formula  symmetry  system  theory  volume [Å³ per atom]  lab value
rock-salt GaTe  -  biaxially strained by +1.5% in the (001) plane  PBEsol  24.8  unstrained GaTe (C2/m): volume = 29.94 Å³/atom (diffraction)
In2Al2AsBi3  P3m1  -  LDA  31.3  -